yttrium scandate (Pnma) | r2SCAN | volume: 12.2 Å³/atom
Cu2BrCl (P-4m2) | r²SCAN+rVV10 | calculated density: 4.92 g/cm^3 | signed distance to the hull of all other phases (positive above): 19 meV per atom | cohesive energy (E_coh): 3.20 eV atom⁻¹
vacancy-ordered double perovskite rubidium hexabromopalladate (Fm-3m) | HSE06 | calculated band gap: 1.31 eV
Zr2BeSiS (P-6m2) | r2SCAN | formation energy from the elements: -1.18 eV atom⁻¹
KNi2Se2 (I4/mmm), compare: mixture | RPBE | GGA-RPBE atomic volume: 21.90 Å³/atom | ΔE_f (RPBE): -0.465 eV atom⁻¹ | maximum atomic moment m_max at the RPBE level: 0.87 Bohr magnetons [lab value: volume 20.49 Å³/atom (300 K, diffraction)]
SrFe2S4 (I422) | r2SCAN | formation energy from the elements: -1.12 eV atom⁻¹
Ba2CoSbO6 (P4mm) | r2SCAN | maximum on-site magnetic moment: 2.73 Bohr magnetons | μ_0M_s: 0.00 T | energy of the lowest non-ferromagnetic order relative to the ferromagnetic state: -134 meV per magnetic atom
Cs2PtBr5 (P4/mmm), no spin | r²SCAN+rVV10 | formation energy from the elements: -1.26 eV atom⁻¹
CrV2SbO8 (C2/m), transition: Curie | r²SCAN+U fit to orders | Weiss temperature θ from a fit to spin-configuration energies: 127 K | magnon bandwidth W from a fit to the energies of magnetic configurations: 102 meV | spin-wave stiffness D from energy mapping: 74 meV Å²
yttrium hexaboride(111) (Pm-3m) | r2SCAN | surface formation energy: 1.42 J/m^2
Ge3Sb2O9 (P63/m) | r²SCAN+rVV10 | formation energy from the elements: -1.69 eV atom⁻¹
Ba3Ag2C6S4 (R-3m) | r²SCAN+rVV10 | volume: 20.0 Å³/atom
Lu2B3 (R-3m) | r2SCAN | calculated density: 9.89 g/cm^3 | signed distance to the hull of all other phases (positive above): 26 meV per atom | cohesive energy (E_coh): 6.11 eV atom⁻¹ | total density of states (TDOS) at E_F: 0.50 per eV per atom
hcp technetium(10-11) | r2SCAN | surface formation energy: 2.98 J/m^2
CeScCSe (P63mc) | PBE | maximum on-site magnetic moment: 0.46 Bohr magnetons | μ_0M_s: 0.10 T | magnitude of the spin polarization at the Fermi level: 27 % | energy of the lowest non-ferromagnetic order relative to the ferromagnetic state: 3 meV per magnetic atom
Li3Fe2MoO6 (C2/m) | r2SCAN | net spin moment: 0.00 Bohr magnetons per atom
BaThI6 (P-31c) | HSE06 | calculated minimum direct energy gap: 4.19 eV
BiSb2Br2 (C2/m) | r²SCAN+rVV10 | volume: 34.3 Å³/atom
AgMnF3 (Pm-3m) | HSE06 | volume: 14.4 Å³/atom
CdMn3O4 (P-43m) | r²SCAN+U, by a search for non-collinear orders | M_tot (noncollinear): 0.00 μB per formula unit
NaCrBr3 (P21/c) | r²SCAN+rVV10 | volume: 24.9 Å³/atom
CsTcH8 (C2/m) | r2SCAN | volume: 14.2 Å³/atom
Ba2TaMoO6 (Fm-3m) | r2SCAN | calculated density: 7.80 g/cm^3 | cohesive energy (E_coh): 6.46 eV atom⁻¹
BaLaDyMgSeS4 (Cmc21) | PBE | calculated density: 4.89 g/cm^3
Re3SbS3 (R-3) | r2SCAN | volume: 19.5 Å³/atom
Sr2Cu6P5 (I4/mmm) | PBE | formation energy from the elements: -0.47 eV atom⁻¹
CsSc2F7 (P4/mmm) | r2SCAN | calculated density: 3.35 g/cm^3 | signed distance to the hull of all other phases (positive above): 12 meV per atom | cohesive energy (E_coh): 5.53 eV atom⁻¹
KPdO3 (R-3) | r2SCAN | formation energy from the elements: -0.74 eV atom⁻¹
TiVC2 (P63/mmc), no spin | r2SCAN | shear modulus: 118 GPa | tensile modulus: 312 GPa
HSCl (P-4) | r²SCAN+D4 | volume: 18.9 Å³/atom
CsNiCrF6 (Imma) | r²SCAN+U (remark: the magnetic order is undecided) | net spin moment: 0.00 Bohr magnetons per atom
MgFeVO5 (C2/c) | r2SCAN | calculated density: 3.64 g/cm^3 | signed distance to the hull of all other phases (positive above): 58 meV per atom | cohesive energy (E_coh): 5.54 eV atom⁻¹